Calculated properties

Calculations on zinc fluoride (P42/nmc) with r²SCAN yield a mean atomic volume of 11.1 Å³/atom. As measured, ZnF2 (P42/mnm) has a volume of 11.56 Å³/atom (diffraction). Calculations on C24H22O12P4Rb2 (P-1) with r2SCAN+rVV10 yield a n(P 3p) per atom summed over filled states of 1.3, an occupied P 3p band center relative to the valence band maximum of -5.99 eV, a n(O 2p) per atom summed over filled states of 5.0 and an occupied O 2p band center relative to the valence band maximum of -3.54 eV. With r2SCAN+U, we obtain for BaYbCo4O7 (Pna21) an average Bader charge of Ba of 1.60 e, an average Bader charge of Yb of 2.15 e, an average Bader charge of Co of 1.36 e and an average Bader charge of O of -1.31 e. With r2SCAN+rVV10, we obtain for Rb3Sc3USe8 (R-3m) a magnetic moment per atom of 0.13 μB/atom.